DFT results

Q: What does hybrid DFT (HSE06) give for Ti2TaMo2 (R-3m)?
A: The computed Eg is 0.00 eV.

Task: estimate the r2SCAN+D3(BJ) result for Hf2GeS4Se2 (Cm) (-1.5% uniaxial strain along [010]) (remark: doubtful: two programs disagree under rVV10).
Answer: longest S bond length in the first coordination shell 2.560 Å

Task: estimate the rVV10 result for monoclinic TaNb2Se6H3 (Cm, #8).
Answer: volume per atom 17.4 Å³/atom

Task: estimate the DFT-PBEsol result for strontiofluorite (SrF2).
Answer: arithmetic mean of the Voigt and Reuss shear moduli 34.46 GPa, modulus of elasticity (Hill average) 89.44 GPa, elastic modulus C11 125.5 GPa, elastic modulus C12 47.81 GPa, elastic modulus C44 31.80 GPa and Poisson's ratio (Voigt–Reuss–Hill average) 0.298
Measurements on it find a shear modulus of 35 GPa, a Young's modulus of 88 GPa (298 K), a C11 of 124 GPa (cubic, single crystal, 298 K), a C12 of 44.63 GPa (single crystal, 300 K), a C44 of 31.87 GPa (single crystal, 300 K) and a Poisson's ratio of 0.29 (cubic, 293 K, polycrystal average from single-crystal data).